Benchmark for SmCoSi (P4/nmm)

### Lattice constant c
| source | value | notes |
|---|---|---|
| DFT (PBEsol) | 7.069 Å | calculated |
| experiment | 6.776 Å | - |

### Lattice constant a
| source | value | notes |
|---|---|---|
| DFT (PBEsol) | 3.875 Å | calculated |
| experiment | 4.01 Å | - |